LDA gives Va_Al[0] in AlGaO3 (space group R-3) (supercell size: 40 atoms) a M_tot per cell of 3 μ_B and a maximum atom-resolved spin moment of 0.368 μ_B.
PET-OMAD-S (machine-learned potential) predicts that Ti2WHf2C5 (space group R3m) has an enthalpy of formation of -0.77 eV atom⁻¹.
LAK gives the (11-20) CuPt-ordered GaInP2 surface (t_film = 8.0 Å) an electron affinity of 3.87 eV.
PBE predicts that the (100) surface of CoNiB2 (space group P21/m) (7.4 Å film) (remark: doubtful: it includes the strain energy of another functional's geometry) has a surface formation energy of 2.72 J m⁻².
HSE06 gives Cr_W (site 3 of 4) in W2S3Se (space group Pmm2) (1 out of 8) a calculated maximum gap around the Fermi energy of 0.956 eV and a calculated energy of the lowest unoccupied state relative to the highest occupied state of 0.956 eV.
WC predicts that Mg_Cu in chalcopyrite GaCuSe2 (-1.6% biaxial strain in the (001) plane, 1/8 doping) (remark: doubtful: it includes the strain energy of another functional's geometry) has a substitution energy of -0.79 eV.
PBEsol predicts that a (11-20)-oriented slab of Bi (around 12 Å in thickness) has a calculated band gap of 0.00 eV.
PBEsol predicts that the (110) surface of B2 RuZr (space group Pm-3m) (11.4 Å film) has an average DOS within approximately ±0.2 eV of the Fermi level of 0.676 states/eV per atom.
LDA predicts that the (001) B27 TiSi surface (t_film = 9.9 Å) has an average DOS within approximately ±0.2 eV of the Fermi level of 0.833 states/eV per atom.
PBE gives the (001) MnS2 surface (space group Pa-3) (t_film = 5.5 Å) (remark: doubtful) an average DOS within approximately ±0.2 eV of the Fermi level of 0.173 states/eV per atom and a spin polarization ratio near the Fermi energy of -99.70 %.
PBE predicts that the (001) B11 CuTi surface (t_film = 5.9 Å) has an average nearest-neighbor distance ⟨dNN⟩ of 2.589 Å, a height difference between the highest and lowest nuclei in the film of 4.116 Å and a shortest interatomic distance of 2.556 Å.
PBE predicts that the (001) BiYNa surface (space group I4/mmm) (t_film = 8.3 Å) (remark: doubtful: it includes the strain energy of another functional's geometry) has a surface formation energy of 0.17 J m⁻².
r²SCAN+D3(BJ) gives a neutral La vacancy in rock-salt LaSb (space group Fm-3m) (32-atom cell, Sb-rich) a defect formation energy of 3.34 eV.
HSE06@PBE predicts that the (001) beta-PtI2 surface (space group P2_1/c) (t_film = 10.2 Å) has a calculated band gap of 1.16 eV.
LDA gives the (001) surface of AgCu (space group P4/nmm) (21.5 Å film) (remark: doubtful: it includes the strain energy of another functional's geometry) a surface formation energy of 1.33 J m⁻².
PBE gives the (110) OsMnVZr surface (space group F-43m) (t_film = 6.6 Å) (remark: doubtful) an average DOS within approximately ±0.2 eV of the Fermi level of 1.328 states/eV per atom.
LDA predicts that Al_Ge (next to 3 Ge and 1 Sn) in SnGeSi (space group P3m1) (1 out of 8) has an average DOS within approximately ±0.4 eV of the Fermi level of 0.134 states/eV per atom.
PBE predicts that P_Al[0] in zinc-blende AlP (supercell size: 54 atoms) has an average outward displacement of the defect's nearest neighbors of 0.034 Å and a max. displacement of host atoms of 0.034 Å.
vdW-DF-C09 gives HfSTe (space group P3m1) an average DOS within approximately ±0.2 eV of the Fermi level of 0.213 states/eV per atom and an average vF of 3.809 10⁵ m/s.
PBE+D3(BJ) predicts that a 2D form of Sn3SSe5 (space group R3) (1L) (remark: doubtful) has an ionization potential (IP) of 6.09 eV.
PBEsol predicts that CrLi2O4 (space group Cmcm) has an average volume per atom of 10.6 Å^3/atom. When CrLi2O4 (R-3) is measured, the volume is 12.68 Å³/atom (diffraction).
PBEsol predicts that the (10-10) NiRuSi surface (space group P-62m) (t_film = 11.5 Å) has a surface formation energy of 2.28 J m⁻².
WC predicts that Sn_In (next to 6 Sb) in InSb (space group Cmcm) (1 out of 12) has an average DOS within approximately ±0.4 eV of the Fermi level of 0.412 states/eV per atom.
r²SCAN gives P substituting for C in Nb4WCN4 (space group P3m1) (1 in 4) an average DOS within approximately ±0.4 eV of the Fermi level of 0.186 states/eV per atom.
PBEsol gives the (11-20) surface of RhCo (space group P-6m2) (5.2 Å film) a work function φ of 4.68 eV.
BLYP gives the (001) B20 MnSi surface (space group P2_13) (t_film = 6.7 Å) (remark: doubtful: it includes the strain energy of another functional's geometry) a surface formation energy of 1.41 J m⁻².
PBEsol predicts that the (110) RuCoGeSi surface (space group P4mm) (t_film = 6.6 Å) has a surface formation energy of 1.44 J m⁻².
PET-MAD-S 1.6 (machine-learned potential) predicts that the (001) TaGe2 surface (space group Fddd) (t_film = 6.7 Å) has a surface formation energy of 1.66 J m⁻².
SCAN gives InScN2 (space group R-3m) a calculated minimum direct band gap of 2.732 eV.
PBE+D3(BJ) predicts that Sn2ZrS6 (space group C2/m) has an average interlayer spacing of 5.791 Å.
r²SCAN predicts that GaAl3PSb3 (space group Pm) has an average volume per atom of 26.8 Å^3/atom.
PBEsol predicts that Fe_Co in NiCo2Si6 (space group P-3m1) (with 25% iron) has an average DOS within approximately ±0.4 eV of the Fermi level of 0.327 states/eV per atom.